Relaxed structures from a DFT study of Au on Zr's site in Pb2ZrTiO6 (R3m)

They can include metastable forms and reference structures, such as a clean host or a free molecule. Learned potentials proposed many of the starting structures, and made any amorphous part.

A periodic cell (AuO36Pb12Ti6Zr5, atomic moments summing to 1 μB), relaxed in r2SCAN with forces of up to 0.16 eV/Å left:
60
Lattice="5.7339 -6.621 -4.7477 -2.867 8.2762 -4.7477 5.7339 6.621 4.7477" pbc="T T T"
O 4.183 2.66 -7.694
O 2.992 0.138 -7.611
Ti 2.832 1.604 -6.231
O 5.641 -1.657 -5.27
O 4.382 0.989 -5.32
O 2.788 3.317 -5.304
O 4.372 5.724 -5.257
O 1.447 5.88 -5.26
O 7.216 5.921 -5.235
Pb 5.71 3.24 -4.864
Pb 0.042 3.355 -4.774
Zr 5.728 -0.021 -3.866
Zr 2.871 4.985 -3.874
Zr 8.614 4.984 -3.883
O 3.047 -3.226 -2.874
O 4.145 -0.754 -2.864
O 5.867 1.792 -2.874
O 1.319 8.904 -2.941
O 7.219 -0.888 -2.829
O 0.203 1.741 -2.824
O 4.328 4.024 -2.837
O 1.307 4.185 -2.85
O 7.024 4.272 -2.783
O 2.945 6.75 -2.831
O 7.234 9.02 -2.817
O 4.107 9.187 -2.839
Pb 5.764 -3.477 -2.513
Pb 8.601 1.553 -2.452
Pb 5.757 6.483 -2.485
Pb 0.074 6.812 -2.504
Pb 2.828 1.66 -2.45
Ti 2.881 -1.717 -1.529
Ti 8.582 -1.664 -1.462
Ti 5.766 3.32 -1.531
Ti -0.046 3.368 -1.518
Ti 2.936 8.272 -1.449
O 2.625 -0.045 -0.68
O 5.57 4.979 -0.562
O 1.464 7.415 -0.565
O 8.479 0.026 -0.525
O 4.383 2.336 -0.515
O 10.123 2.399 -0.53
O 7.213 2.601 -0.527
O 1.563 2.663 -0.522
O 7.251 7.343 -0.547
O 4.335 7.586 -0.491
O 2.691 9.94 -0.537
O 4.364 12.261 -0.544
Pb 0.077 0.04 -0.086
Pb 5.652 0.038 -0.047
Pb 2.849 4.914 -0.036
Pb 8.611 4.904 -0.038
Au 2.869 1.699 0.741
Zr 8.594 1.612 0.892
Zr 5.742 6.608 0.91
O 7.164 5.548 1.847
O 3.099 3.548 1.905
O 4.33 10.583 1.909
O 4.174 5.933 1.956
Pb 5.639 3.287 2.274

A periodic cell (AuO36Pb12Ti6Zr5, charge +4, net moment 1 μB), relaxed in HSE06 with forces of up to 0.24 eV/Å left:
60
Lattice="5.7339 -6.621 -4.7477 -2.867 8.2762 -4.7477 5.7339 6.621 4.7477" pbc="T T T"
O 4.429 2.074 -7.858
O 1.827 3.089 -7.672
Pb 2.885 4.967 -6.999
Ti 2.874 1.565 -6.133
O 5.943 -1.73 -5.354
O 3.115 3.338 -5.388
O 4.197 5.881 -5.429
O 1.374 5.573 -5.339
O 6.999 5.575 -5.312
O 4.206 0.7 -5.246
Pb 5.724 3.32 -4.896
Pb 2.99 -1.7 -4.793
Pb 5.663 -6.423 -4.657
Zr 8.547 5.005 -3.927
Zr 5.914 -0.016 -3.837
Zr 2.858 4.959 -3.815
O 7.888 -3.481 -3.043
O 1.409 9.325 -2.977
O 4.708 -1.492 -2.922
O 1.441 3.882 -2.864
O 4.454 4.2 -2.862
O 8.297 6.881 -2.922
O 1.759 -0.673 -2.83
O 7.475 -0.714 -2.809
O 5.604 1.669 -2.768
O 7.146 4.039 -2.765
O 2.737 6.74 -2.847
O 4.256 9.024 -2.758
Pb 2.867 1.654 -2.534
Pb 8.675 1.819 -2.526
Pb 0.138 6.741 -2.496
Pb 5.719 6.457 -2.427
Ti -0.115 3.411 -1.582
Ti 2.753 -1.768 -1.479
Ti 5.774 3.304 -1.524
Ti 8.66 -1.507 -1.418
Ti 2.994 8.202 -1.399
O 3.264 0.022 -0.596
O 1.25 1.988 -0.635
O 9.903 2.668 -0.596
O 1.392 7.541 -0.563
O 7.051 2.418 -0.48
O 4.081 2.687 -0.473
O 5.809 4.961 -0.546
O 4.232 7.34 -0.465
O 7.14 7.608 -0.516
O 2.937 9.908 -0.489
O 8.896 -0.037 -0.369
O 4.255 12.651 -0.44
Pb 5.629 0.029 -0.07
Pb 2.917 4.863 -0.057
Pb 5.741 9.849 -0.035
Au 2.756 1.573 0.626
Zr 8.5 1.745 0.911
Zr 5.77 6.514 0.981
O 4.326 5.453 1.947
O 5.507 8.304 1.859
O 4.391 10.818 1.895
O 8.322 3.442 1.957
Pb 5.556 3.066 2.19

A periodic cell (AuO36Pb12Ti6Zr5, charge +3), relaxed in HSE06 with forces of up to 0.16 eV/Å left:
60
Lattice="5.7339 -6.621 -4.7477 -2.867 8.2762 -4.7477 5.7339 6.621 4.7477" pbc="T T T"
O 4.41 2.111 -7.838
O 1.795 3.082 -7.632
Pb 2.868 4.925 -7.002
Ti 2.881 1.559 -6.16
O 3.132 3.333 -5.371
O 4.169 5.877 -5.442
O 5.93 -1.721 -5.343
O 1.371 5.562 -5.348
O 7 5.611 -5.288
O 4.219 0.707 -5.247
Pb 5.725 3.324 -4.885
Pb 2.989 -1.711 -4.809
Zr 8.56 5.013 -3.887
Zr 5.889 -0.013 -3.841
Zr 2.863 4.969 -3.822
O 7.914 -3.463 -3.016
O 1.394 9.296 -2.951
O 4.687 -1.492 -2.92
O 1.431 3.908 -2.888
O 4.457 4.21 -2.863
O 2.74 6.748 -2.857
O 1.741 -0.681 -2.824
O 7.459 -0.732 -2.847
O 5.608 1.668 -2.763
O 7.15 4.013 -2.772
O 8.351 6.802 -2.837
O 4.244 9.031 -2.759
Pb 2.834 1.68 -2.519
Pb 8.69 1.838 -2.513
Pb 0.096 6.799 -2.516
Pb 2.698 11.336 -2.522
Pb 5.768 6.465 -2.422
Ti 2.767 -1.788 -1.498
Ti 5.774 3.293 -1.513
Ti -0.057 3.39 -1.538
Ti 8.623 -1.502 -1.42
Ti 2.989 8.199 -1.395
O 1.318 2.151 -0.656
O 3.214 0.022 -0.588
O 9.914 2.655 -0.588
O 5.831 4.977 -0.559
O 1.389 7.528 -0.563
O 7.06 2.432 -0.48
O 4.123 2.686 -0.471
O 4.233 7.334 -0.467
O 7.138 7.619 -0.527
O 2.922 9.898 -0.497
O 8.729 -0.036 -0.396
O 4.289 12.579 -0.447
Pb 5.633 0.049 -0.057
Pb 0.008 0.116 -0.097
Pb 2.891 4.864 -0.049
Pb 5.736 9.862 -0.026
Au 2.77 1.601 0.64
Zr 8.533 1.712 0.912
Zr 5.766 6.515 0.97
O 8.309 3.439 1.933
O 4.319 5.468 1.943
O 5.544 8.298 1.867
O 4.383 10.785 1.899

A periodic cell (AuO36Pb12Ti6Zr5, charge +2, net moment 1 μB), relaxed in HSE06 with forces of up to 0.20 eV/Å left:
60
Lattice="5.7339 -6.621 -4.7477 -2.867 8.2762 -4.7477 5.7339 6.621 4.7477" pbc="T T T"
Pb 2.949 1.756 -9.358
O 4.259 2.673 -7.73
Ti 2.773 1.603 -6.132
O 5.634 -1.67 -5.258
O 4.305 0.916 -5.324
O 2.8 3.306 -5.289
O 4.334 5.744 -5.313
O 7.146 5.787 -5.276
O 1.422 5.946 -5.248
Pb 5.692 3.296 -4.827
Pb 2.929 -1.642 -4.731
Zr 2.825 4.969 -3.86
Zr 8.601 4.979 -3.905
Zr 5.796 0.004 -3.84
O 1.312 8.971 -3.067
O 5.748 1.797 -2.885
O 4.38 4.164 -2.864
O 8.69 6.8 -2.923
O 7.303 9.064 -2.857
O 2.995 -3.206 -2.818
O 7.25 -0.971 -2.846
O 4.168 -0.698 -2.831
O 1.288 4.132 -2.84
O 7.075 4.166 -2.781
O 2.915 6.747 -2.837
O 4.151 9.12 -2.814
Pb 2.935 1.518 -2.531
Pb 5.615 6.361 -2.469
Pb 0.06 6.811 -2.463
Pb 5.858 -3.364 -2.449
Pb 8.769 1.786 -2.422
Ti 2.83 -1.808 -1.508
Ti 5.822 3.281 -1.515
Ti 0.011 3.378 -1.459
Ti 8.589 -1.55 -1.396
Ti 2.967 8.219 -1.402
O 2.486 0.091 -0.557
O 4.295 2.304 -0.607
O 1.433 7.439 -0.588
O 10.087 2.402 -0.529
O 7.184 2.515 -0.526
O 1.465 2.626 -0.471
O 5.638 4.912 -0.535
O 7.221 7.383 -0.477
O 4.289 7.471 -0.465
O 2.769 9.902 -0.537
O 4.359 12.333 -0.51
O 8.567 -0.03 -0.449
Pb 5.704 0.004 -0.021
Pb 2.888 4.891 -0.014
Pb 5.731 9.88 0.067
Au 2.847 1.671 0.644
Zr 8.58 1.64 0.946
Zr 5.727 6.533 0.967
O 3.089 3.267 1.739
O 7.242 5.658 1.897
O 5.754 8.314 1.92
O 4.29 10.585 1.929
O 4.196 5.696 1.96
Pb 5.5 3.2 2.267

A periodic cell (AuO36Pb12Ti6Zr5, charge +1), relaxed in HSE06 with forces of up to 0.15 eV/Å left:
60
Lattice="5.7339 -6.621 -4.7477 -2.867 8.2762 -4.7477 5.7339 6.621 4.7477" pbc="T T T"
O 4.31 2.582 -7.777
Pb 3.078 4.812 -7.206
Ti 2.754 1.58 -6.165
O 5.704 -1.668 -5.268
O 4.322 0.907 -5.333
O 2.878 3.32 -5.302
O 4.338 5.766 -5.313
O 7.133 5.765 -5.28
O 1.425 5.896 -5.252
Pb 5.702 3.296 -4.796
Pb 2.923 -1.661 -4.716
Pb 0.002 3.281 -4.678
Zr 5.792 0.005 -3.854
Zr 2.83 4.964 -3.868
Zr 8.602 5.015 -3.872
O 1.345 9.042 -3.048
O 4.189 -0.742 -2.877
O 5.748 1.789 -2.87
O 1.304 4.111 -2.862
O 4.405 4.185 -2.856
O 7.266 -0.938 -2.844
O 7.093 4.135 -2.788
O 2.906 6.754 -2.849
O 8.633 6.766 -2.843
O 4.156 9.116 -2.82
O 7.298 9.093 -2.813
Pb 2.9 1.468 -2.543
Pb 5.624 6.356 -2.471
Pb 0.03 6.892 -2.467
Pb 8.704 1.847 -2.398
Pb 2.605 11.465 -2.449
Ti 2.856 -1.789 -1.493
Ti 5.792 3.275 -1.491
Ti -0.003 3.383 -1.465
Ti 8.587 -1.533 -1.402
Ti 2.981 8.233 -1.409
O 2.749 0.089 -0.61
O 4.318 2.411 -0.573
O 1.429 7.475 -0.602
O 8.585 -0.015 -0.456
O 7.181 2.513 -0.53
O 10.052 2.477 -0.524
O 1.477 2.573 -0.528
O 5.678 4.95 -0.549
O 7.215 7.425 -0.456
O 4.287 7.464 -0.476
O 2.805 9.917 -0.545
O 4.346 12.406 -0.485
Pb 5.679 -0.01 -0.015
Pb 0.07 0.055 -0.02
Pb 2.851 4.878 -0.004
Au 2.867 1.666 0.617
Zr 8.607 1.637 0.974
Zr 5.714 6.546 0.965
O 2.958 3.257 1.749
O 8.668 3.43 1.945
O 7.255 5.723 1.908
O 5.735 8.327 1.912
O 4.314 10.613 1.926
O 4.205 5.663 1.952

A periodic cell (AuO36Pb12Ti6Zr5, net moment 1 μB), relaxed in HSE06 with forces of up to 0.12 eV/Å left:
60
Lattice="5.7339 -6.621 -4.7477 -2.867 8.2762 -4.7477 5.7339 6.621 4.7477" pbc="T T T"
O 3.967 2.542 -7.607
Ti 2.918 1.646 -6.203
O 5.72 -1.691 -5.286
O 4.281 0.878 -5.286
O 2.735 3.312 -5.276
O 4.305 5.743 -5.338
O 7.126 5.775 -5.315
O 1.407 5.87 -5.266
Pb 5.871 3.3 -4.802
Pb 5.7 -6.539 -4.748
Pb 2.889 -1.593 -4.716
Pb 0.175 3.28 -4.731
Zr 5.782 -0.016 -3.877
Zr 2.934 4.977 -3.854
Zr 8.678 4.98 -3.905
O 1.31 8.991 -2.997
O 7.269 -0.975 -2.875
O 4.207 -0.761 -2.857
O 5.879 1.747 -2.93
O 4.395 4.061 -2.864
O 7.114 4.11 -2.889
O 1.333 4.155 -2.875
O 2.782 6.749 -2.858
O 4.095 9.105 -2.87
O 8.503 6.699 -2.848
O 7.081 8.971 -2.839
Pb 2.923 1.582 -2.456
Pb 0.263 6.734 -2.514
Pb 6.004 6.677 -2.471
Pb 5.861 -3.386 -2.437
Pb 8.576 1.838 -2.435
Ti 2.849 -1.741 -1.485
Ti -0.035 3.34 -1.477
Ti 5.766 3.374 -1.53
Ti 8.572 -1.551 -1.437
Ti 2.99 8.236 -1.448
O 4.443 2.393 -0.668
O 2.751 0.037 -0.57
O 7.243 2.527 -0.597
O 1.441 7.429 -0.607
O 2.737 9.908 -0.567
O 8.559 -0.028 -0.513
O 10.095 2.421 -0.519
O 1.479 2.545 -0.545
O 5.741 4.946 -0.55
O 7.172 7.414 -0.537
O 4.293 7.492 -0.508
O 4.333 12.402 -0.514
Pb 5.603 0.069 -0.04
Pb 2.852 4.846 -0.004
Au 2.789 1.615 0.697
Zr 8.533 1.699 0.921
Zr 5.732 6.588 0.926
O 2.95 3.256 1.774
O 8.665 3.439 1.923
O 4.216 5.653 1.908
O 7.255 5.73 1.882
O 5.816 8.35 1.891
O 4.325 10.609 1.941
Pb 5.409 3.241 2.266

A periodic cell (AuO36Pb12Ti6Zr5, charge -1), relaxed in HSE06 with forces of up to 0.16 eV/Å left:
60
Lattice="5.7339 -6.621 -4.7477 -2.867 8.2762 -4.7477 5.7339 6.621 4.7477" pbc="T T T"
O 3.775 2.531 -7.457
Pb 2.97 4.886 -7.169
Ti 2.898 1.647 -6.164
O 4.31 5.71 -5.353
O 5.68 -1.701 -5.269
O 7.143 5.807 -5.333
O 1.411 5.883 -5.263
O 4.267 0.87 -5.222
O 2.63 3.299 -5.191
Pb 5.888 3.292 -4.837
Pb 5.687 -6.515 -4.675
Pb 2.887 -1.584 -4.723
Pb 0.181 3.275 -4.729
Zr 5.78 -0.025 -3.899
Zr 2.934 4.97 -3.853
Zr 8.687 4.992 -3.896
O 6.033 1.751 -3.017
O 7.094 4.153 -2.957
O 1.321 8.973 -2.997
O 7.265 -1.008 -2.894
O 4.391 4.042 -2.889
O 2.806 6.744 -2.866
O 4.062 9.144 -2.894
O 4.221 -0.726 -2.818
O 1.296 4.219 -2.848
O 8.489 6.679 -2.811
O 6.961 8.914 -2.807
Pb 8.593 1.806 -2.475
Pb 0.275 6.702 -2.531
Pb 5.97 6.708 -2.475
Pb 3.001 1.6 -2.429
Ti 5.828 3.406 -1.571
Ti 2.843 -1.711 -1.473
Ti -0.016 3.315 -1.458
Ti 2.969 8.243 -1.479
Ti 8.573 -1.56 -1.448
O 4.635 2.311 -0.848
O 2.755 0.018 -0.551
O 7.357 2.614 -0.644
O 1.451 7.384 -0.644
O 2.707 9.908 -0.578
O 8.528 -0.025 -0.534
O 10.163 2.37 -0.466
O 1.505 2.576 -0.544
O 5.717 4.94 -0.519
O 7.099 7.377 -0.521
O 4.275 7.515 -0.519
O 4.349 12.392 -0.507
Pb 5.564 0.08 -0.067
Pb 2.875 4.845 0.005
Au 2.793 1.613 0.7
Zr 8.513 1.712 0.91
Zr 5.744 6.597 0.928
O 3.008 3.266 1.77
O 8.698 3.449 1.914
O 4.197 5.687 1.903
O 7.246 5.715 1.896
O 5.822 8.368 1.901
O 4.284 10.596 1.977
Pb 5.403 3.24 2.251

A periodic cell (AuO36Pb12Ti6Zr5, charge -3), relaxed in HSE06 with forces of up to 0.10 eV/Å left:
60
Lattice="5.7339 -6.621 -4.7477 -2.867 8.2762 -4.7477 5.7339 6.621 4.7477" pbc="T T T"
O 3.039 0.084 -7.631
O 3.669 2.728 -7.6
Ti 2.843 1.665 -6.184
O 5.639 -1.666 -5.355
O 4.347 5.693 -5.353
O 1.505 5.79 -5.381
O 4.263 0.866 -5.304
O 2.696 3.24 -5.207
O 7.17 5.907 -5.218
Pb 2.938 -1.638 -4.756
Pb 0.068 3.299 -4.791
Pb 5.726 -6.556 -4.72
Pb 5.752 3.325 -4.677
Zr 5.81 0.007 -3.932
Zr 2.883 5.004 -3.893
Zr 8.606 4.965 -3.913
O 4.291 -0.903 -2.975
O 7.226 -0.933 -2.89
O 5.838 1.742 -2.89
O 4.357 4.097 -2.879
O 1.28 4.228 -2.923
O 7.069 4.187 -2.85
O 2.831 6.751 -2.891
O 7.051 8.786 -2.914
O 1.861 9.234 -2.937
Au -0.113 9.314 -2.907
O 4.315 9.03 -2.747
Pb 5.741 -3.179 -2.499
Pb 8.701 1.47 -2.467
Pb -0.062 6.426 -2.504
Pb 5.737 6.788 -2.478
Pb 2.882 1.615 -2.224
Ti 2.833 -1.75 -1.546
Ti 8.626 -1.68 -1.505
Ti -0.03 3.277 -1.543
Ti 5.807 3.361 -1.49
Ti 2.899 8.223 -1.493
O 3.023 -0.128 -0.715
O 4.406 2.506 -0.671
O 1.43 2.638 -0.685
O 8.493 0.04 -0.604
O 10.099 2.362 -0.587
O 7.133 7.358 -0.615
O 1.428 7.457 -0.624
O 2.768 9.934 -0.554
O 7.163 2.544 -0.513
O 5.646 4.93 -0.476
O 4.309 7.483 -0.538
O 4.412 12.355 -0.516
Pb 5.391 0.112 -0.176
Pb 2.903 4.492 -0.092
Zr 8.524 1.606 0.849
Zr 5.743 6.573 0.881
O 8.756 3.375 1.818
O 7.286 5.688 1.848
O 5.804 8.407 1.809
O 3.179 3.611 1.933
O 4.351 10.674 1.852
O 4.236 6.002 2.026
Pb 5.495 3.111 2.189

A periodic cell (AuO36Pb12Ti6Zr5, charge -2, net moment 1 μB), relaxed in HSE06:
60
Lattice="5.7339 -6.621 -4.7477 -2.867 8.2762 -4.7477 5.7339 6.621 4.7477" pbc="T T T"
Pb 2.869 1.72 -9.446
O 3.73 2.73 -7.607
Ti 2.839 1.67 -6.167
O 5.634 -1.622 -5.396
O 4.335 5.712 -5.36
O 1.491 5.808 -5.375
O 4.261 0.903 -5.305
O 7.157 5.847 -5.266
O 2.69 3.273 -5.223
Pb 0.037 3.3 -4.802
Pb 2.908 -1.606 -4.743
Pb 5.747 3.322 -4.651
Zr 5.804 -0.012 -3.943
Zr 2.889 5.004 -3.903
Zr 8.607 4.98 -3.91
O 4.279 -0.886 -2.964
O 7.234 -0.995 -2.923
O 5.873 1.722 -2.907
O 4.373 4.091 -2.889
O 7.091 4.127 -2.881
O 1.247 4.272 -2.933
O 8.716 6.721 -2.886
O 2.799 6.751 -2.902
O 7.08 8.846 -2.906
O 1.896 9.27 -2.95
Au -0.058 9.437 -2.937
O 4.336 8.983 -2.775
Pb 5.721 -3.202 -2.484
Pb 0.026 6.378 -2.497
Pb 5.75 6.817 -2.463
Pb 8.597 1.569 -2.448
Pb 2.876 1.595 -2.21
Ti -0.058 3.251 -1.552
Ti 2.83 -1.722 -1.521
Ti 8.615 -1.659 -1.489
Ti 5.798 3.367 -1.488
Ti 2.91 8.224 -1.49
O 4.422 2.493 -0.682
O 1.408 2.64 -0.689
O 3.013 -0.101 -0.648
O 8.546 0.003 -0.622
O 10.073 2.408 -0.566
O 7.196 2.496 -0.57
O 7.123 7.39 -0.588
O 1.425 7.468 -0.646
O 4.317 7.452 -0.55
O 2.838 9.925 -0.558
O 5.725 4.925 -0.49
O 4.401 12.381 -0.506
Pb 5.426 0.1 -0.173
Pb 2.88 4.482 -0.049
Zr 8.535 1.637 0.858
Zr 5.711 6.563 0.891
O 8.688 3.39 1.838
O 5.734 8.395 1.836
O 3.093 3.385 1.914
O 7.281 5.739 1.876
O 4.211 5.793 1.941
O 4.343 10.697 1.861
Pb 5.531 3.167 2.232

A periodic cell (AuO36Pb12Ti6Zr5, charge -1, net moment 2 μB), relaxed in HSE06 with forces of up to 0.12 eV/Å left:
60
Lattice="5.7339 -6.621 -4.7477 -2.867 8.2762 -4.7477 5.7339 6.621 4.7477" pbc="T T T"
O 4.039 2.552 -7.599
Pb 2.929 4.876 -7.181
Ti 2.9 1.644 -6.219
O 5.662 -1.662 -5.301
O 4.319 0.899 -5.308
O 2.753 3.303 -5.297
O 4.333 5.722 -5.315
O 1.441 5.828 -5.306
O 7.181 5.843 -5.303
Pb 5.785 3.3 -4.755
Pb 2.885 -1.648 -4.734
Pb 0.062 3.319 -4.744
Zr 5.749 -0.021 -3.867
Zr 2.889 4.959 -3.86
Zr 8.634 4.989 -3.875
O 7.222 -0.947 -2.865
O 4.181 -0.802 -2.883
O 5.841 1.75 -2.909
O 4.342 3.999 -2.874
O 1.294 4.177 -2.89
O 7.049 4.165 -2.893
O 2.91 6.697 -2.861
O 8.626 6.725 -2.873
O 1.463 8.869 -2.864
O 7.138 8.971 -2.863
O 4.153 9.107 -2.873
Pb 0.159 6.764 -2.468
Pb 2.878 1.64 -2.372
Pb 8.627 1.671 -2.417
Pb 5.829 6.679 -2.436
Ti 2.857 -1.711 -1.493
Ti 8.581 -1.641 -1.464
Ti 5.76 3.335 -1.51
Ti -0.025 3.35 -1.493
Ti 2.907 8.274 -1.468
O 2.781 -0.06 -0.604
O 8.536 -0.007 -0.564
O 4.404 2.407 -0.601
O 10.069 2.425 -0.564
O 7.214 2.538 -0.595
O 1.43 2.578 -0.613
O 5.684 4.952 -0.569
O 1.473 7.382 -0.563
O 7.194 7.387 -0.572
O 4.327 7.502 -0.563
O 2.759 9.919 -0.568
O 4.336 12.331 -0.561
Pb 5.623 0.036 0.012
Pb 0.029 0.077 0.015
Pb 2.876 4.885 0.023
Au 2.846 1.653 0.811
Zr 8.564 1.655 0.877
Zr 5.746 6.616 0.889
O 8.696 3.408 1.859
O 3.028 3.467 1.89
O 7.214 5.661 1.859
O 4.196 5.815 1.889
O 5.814 8.372 1.855
O 4.317 10.613 1.88
Pb 5.544 3.309 2.3

A periodic cell (AuO36Pb12Ti6Zr5, charge +4, net moment 1 μB), relaxed in DD-RSH-CAM with forces of up to 0.12 eV/Å left:
60
Lattice="5.7339 -6.621 -4.7477 -2.867 8.2762 -4.7477 5.7339 6.621 4.7477" pbc="T T T"
O 4.429 2.098 -7.857
O 1.824 3.108 -7.69
Pb 2.883 4.973 -6.982
Ti 2.884 1.568 -6.123
O 5.923 -1.73 -5.373
O 3.094 3.341 -5.398
O 1.396 5.589 -5.35
O 4.21 5.861 -5.444
O 4.227 0.723 -5.26
O 7.009 5.598 -5.311
Pb 5.714 3.331 -4.859
Pb 3.016 -1.702 -4.758
Pb 5.653 -6.392 -4.62
Zr 8.549 5.008 -3.932
Zr 5.939 -0.02 -3.833
Zr 2.851 4.964 -3.805
O 7.883 -3.493 -3.07
O 1.394 9.324 -3.006
O 4.732 -1.497 -2.936
O 1.428 3.893 -2.87
O 4.448 4.19 -2.873
O 8.327 6.899 -2.933
O 1.744 -0.699 -2.817
O 7.476 -0.736 -2.807
O 5.63 1.677 -2.784
O 7.132 4.058 -2.771
O 2.75 6.747 -2.847
O 4.223 9.052 -2.765
Pb 2.87 1.641 -2.514
Pb 8.674 1.837 -2.498
Pb 0.132 6.755 -2.464
Pb 2.677 11.326 -2.522
Pb 5.732 6.448 -2.401
Ti -0.122 3.413 -1.592
Ti 2.748 -1.782 -1.47
Ti 5.771 3.307 -1.527
Ti 8.665 -1.494 -1.407
Ti 3.005 8.196 -1.394
O 3.236 0.007 -0.607
O 1.23 1.985 -0.634
O 9.903 2.666 -0.612
O 5.781 4.958 -0.555
O 1.413 7.52 -0.57
O 7.055 2.437 -0.491
O 4.073 2.663 -0.517
O 4.258 7.352 -0.479
O 7.16 7.584 -0.524
O 2.91 9.901 -0.499
O 8.878 -0.026 -0.371
O 4.272 12.598 -0.445
Pb 5.602 0.029 -0.05
Pb 2.928 4.845 -0.027
Pb 5.747 9.834 -0.016
Au 2.752 1.571 0.613
Zr 8.482 1.752 0.909
Zr 5.768 6.509 0.991
O 5.529 8.305 1.845
O 8.35 3.448 1.946
O 4.377 10.784 1.884
O 4.315 5.474 1.951

A periodic cell (AuO36Pb12Ti6Zr5, charge +3), relaxed in DD-RSH-CAM with forces of up to 0.16 eV/Å left:
60
Lattice="5.7339 -6.621 -4.7477 -2.867 8.2762 -4.7477 5.7339 6.621 4.7477" pbc="T T T"
O 4.406 2.139 -7.859
O 1.797 3.107 -7.656
Pb 2.86 4.926 -6.99
Ti 2.891 1.552 -6.152
O 4.175 5.852 -5.46
O 5.916 -1.723 -5.363
O 3.105 3.338 -5.388
O 1.387 5.585 -5.357
O 4.249 0.738 -5.262
O 7.002 5.63 -5.283
Pb 3.022 -1.725 -4.765
Pb 5.712 3.338 -4.843
Zr 8.563 5.024 -3.879
Zr 5.919 -0.016 -3.838
Zr 2.858 4.978 -3.815
O 7.909 -3.473 -3.047
O 1.356 9.283 -2.984
O 4.718 -1.503 -2.936
O 1.42 3.922 -2.898
O 4.447 4.194 -2.878
O 2.757 6.759 -2.861
O 7.46 -0.758 -2.842
O 1.727 -0.712 -2.813
O 5.644 1.679 -2.781
O 7.129 4.042 -2.772
O 8.387 6.808 -2.831
O 4.203 9.068 -2.769
Pb 2.825 1.673 -2.5
Pb 8.696 1.864 -2.487
Pb 0.098 6.82 -2.483
Pb 2.682 11.305 -2.473
Pb 5.785 6.444 -2.385
Ti 2.753 -1.795 -1.485
Ti 5.772 3.29 -1.513
Ti -0.051 3.392 -1.547
Ti 8.622 -1.491 -1.411
Ti 3.004 8.191 -1.393
O 1.318 2.167 -0.676
O 3.188 0.015 -0.604
O 9.927 2.651 -0.601
O 5.798 4.968 -0.564
O 1.415 7.503 -0.573
O 7.071 2.455 -0.49
O 4.124 2.654 -0.508
O 4.259 7.354 -0.477
O 7.166 7.59 -0.528
O 2.889 9.893 -0.513
O 4.286 12.55 -0.453
O 8.706 -0.027 -0.394
Pb -0.009 0.146 -0.073
Pb 5.602 0.046 -0.043
Pb 2.902 4.846 -0.017
Pb 5.74 9.85 -0.002
Au 2.751 1.601 0.618
Zr 8.515 1.72 0.914
Zr 5.764 6.502 0.982
O 8.342 3.448 1.934
O 5.572 8.295 1.852
O 4.372 10.74 1.885
O 4.303 5.491 1.955

A periodic cell (AuO36Pb12Ti6Zr5, charge +2, net moment 1 μB), relaxed in DD-RSH-CAM with forces of up to 0.22 eV/Å left:
60
Lattice="5.7339 -6.621 -4.7477 -2.867 8.2762 -4.7477 5.7339 6.621 4.7477" pbc="T T T"
Pb 2.98 1.772 -9.308
O 4.281 2.657 -7.746
Ti 2.767 1.61 -6.112
O 5.673 -1.668 -5.262
O 4.293 0.903 -5.337
O 2.826 3.304 -5.29
O 4.328 5.768 -5.319
O 7.13 5.756 -5.292
O 1.406 5.908 -5.267
Pb 5.69 3.309 -4.79
Pb 2.936 -1.631 -4.707
Pb 2.839 8.278 -4.739
Zr 2.811 4.973 -3.854
Zr 8.602 4.972 -3.911
Zr 5.804 0.006 -3.834
O 1.321 9.015 -3.079
O 5.725 1.799 -2.887
O 4.385 4.187 -2.87
O 8.676 6.816 -2.949
O 7.335 9.082 -2.878
O 7.259 -0.958 -2.836
O 4.18 -0.716 -2.85
O 1.287 4.115 -2.847
O 7.075 4.144 -2.794
O 2.883 6.749 -2.836
O 4.164 9.092 -2.82
Pb 2.932 1.501 -2.518
Pb 5.87 -3.352 -2.415
Pb 8.787 1.814 -2.398
Pb 5.616 6.339 -2.449
Pb 0.066 6.838 -2.433
Ti 2.813 -1.822 -1.508
Ti 5.821 3.271 -1.508
Ti 0.013 3.385 -1.452
Ti 8.602 -1.533 -1.389
Ti 2.979 8.216 -1.394
O 2.492 0.073 -0.563
O 4.28 2.327 -0.629
O 1.427 7.46 -0.597
O 8.606 -0.025 -0.451
O 10.081 2.428 -0.537
O 7.174 2.493 -0.532
O 1.448 2.594 -0.501
O 5.654 4.907 -0.548
O 4.282 7.439 -0.475
O 7.213 7.4 -0.478
O 2.796 9.894 -0.539
O 4.346 12.337 -0.519
Pb 2.875 4.887 0.011
Pb 5.725 9.878 0.092
Au 2.842 1.667 0.625
Zr 8.578 1.644 0.948
Zr 5.724 6.533 0.972
O 3.057 3.256 1.712
O 8.7 3.417 1.922
O 7.257 5.673 1.884
O 5.724 8.313 1.907
O 4.3 10.602 1.919
O 4.203 5.668 1.954
Pb 5.465 3.201 2.285
